First-principles data

Formula & Space group & Case & measured & Theory & Remark & Result \\
\hline
bcc vanadium metal & - & - & shear modulus 48.3 GPa, Young's modulus 131 GPa (bcc, 298 K), Poisson's ratio 0.365 (bcc), C11 228 GPa (single crystal, 298 K, adiabatic), C12 119.06 GPa (cubic, single crystal, 100 K) & PBE+D3 & - & G_iso 38.5 GPa; Young's modulus (isotropic average) 109 GPa; isotropic Poisson ratio ν 0.409; elastic constant C11 297 GPa; elastic constant C12 151 GPa; elastic constant C13 151 GPa \\
NiAs-type PtPb & - & - & formation enthalpy -69 kJ/mol, or -0.36 eV per atom (give or take 0.034, by direct synthesis calorimetry) & r2SCAN meta-GGA & - & formation energy from the elements -0.30 eV atom⁻¹ \\
C15 LuFe2 & Fd-3m & - & - & BLYP & - & atomic volume 15.8 Å³/atom \\
rhombohedral bismuth(III) iodide & R-3, #148 & after r2SCAN+rVV10 structural relaxation & band gap 1.67 eV & G0W0 from r2SCAN & - & calculated band gap 3.60 eV \\
orthorhombic YFO & - & - & - & LAK & - & formation energy from the elements -2.87 eV atom⁻¹ \\
tetragonal iron trigallide & P4_2/mnm, #136 & - & - & DFT-LDA & - & calculated direct band gap 0.62 eV \\
olivine lithium manganese(II) phosphate & - & - & volume 10.81 Å³/atom (diffraction) & HSE06+D3 & D3 may have made this false & atomic volume 10.5 Å³/atom \\
AlB2-type chromium diboride & - & - & - & SCAN & in its own antiferromagnetic order & total magnetic moment per atom 0.00 μ_B/atom \\
cubic strontium titanium trioxide & Pm-3m, #221 & - & - & DFT (PBE) & - & NAC-corrected ω_max at Γ 731 cm⁻¹ \\
C15 ZrCo2 & - & - & - & HSEsol & in its own antiferromagnetic order & total magnetic moment per atom 0.00 μ_B/atom \\
rutile chromium(IV) oxide & P4_2/mnm, #136 & - & volume 9.50 Å³/atom (diffraction) & vdW-DF-cx & - & atomic volume 9.4 Å³/atom \\
elemental silicon-I & - & with r2SCAN cell and atomic positions & band gap 1.11 eV (diamond, 298 K) & HLE17 & - & calculated band gap 1.60 eV \\
orthorhombic silicon(IV) selenide & - & - & formation enthalpy -180 kJ/mol (298 K, thermochemical tables) & MS2 & - & formation energy from the elements -0.45 eV atom⁻¹ \\
alpha-trimagnesium dibismuthide & - & - & formation enthalpy -30.3 kcal/mol (298 K) & revPBE+D3 & - & formation energy from the elements -0.21 eV atom⁻¹ \\
monoclinic K2Sn2S5 & C2/c, #15 & - & - & HSE06 hybrid DFT & - & formation energy from the elements -0.83 eV atom⁻¹ \\
monoclinic zirconium triselenide & P2_1/m, #11 & - & - & PBE0 & - & calculated direct band gap 2.03 eV \\
PbO & P4/nmm & - & - & HSE06+D3 & - & high-frequency dielectric constant ε_∞ 5.92 \\
Cd3As2 & I41/acd & - & volume 25.36 Å³/atom (100 K, diffraction) & revPBE+D3 & - & atomic volume 24.9 Å³/atom \\
Heusler Ru2MnGa & Fm-3m, #225 & - & - & vdW-DF2 & - & formation energy from the elements -0.16 eV atom⁻¹ \\
NiO & Fm-3m & - & a = 4.17 Å (cubic, 273 K) & DFT (PBEsol) & - & unit cell dimension a 4.123 Å \\
gamma-CsPbI3 & Pnma & - & formation enthalpy -538.9 kJ/mol (solution calorimetry in DMSO) & optB88-vdW & - & formation energy from the elements -1.07 eV atom⁻¹ \\
tetragonal beryllium diiodide & I4_1/acd, #142 & - & BeI2 (phase not stated): formation enthalpy -192.5 kJ/mol, or -0.665 eV/atom (298.15 K) & r2SCANh & - & formation energy from the elements -0.70 eV atom⁻¹ \\
monoclinic Mg7Si4O14(OH)2 & C2, #5 & - & Mg1.75SiH0.5O4 (alloy, hydrous wadsleyite, Imma): bulk modulus 153 GPa (single crystal, 298 K, K0' fixed at 4, X-ray diffraction) & PBE0 & - & bulk modulus 143 GPa \\
alpha-tetraphosphorus trisulfide & Pnma, #62 & - & formation enthalpy -154.2 kJ/mol (298 K) & PET-OMATPES (a learned potential that was trained on r2SCAN), at its own relaxed structure and not DFT's & - & formation energy from the elements -0.14 eV atom⁻¹ \\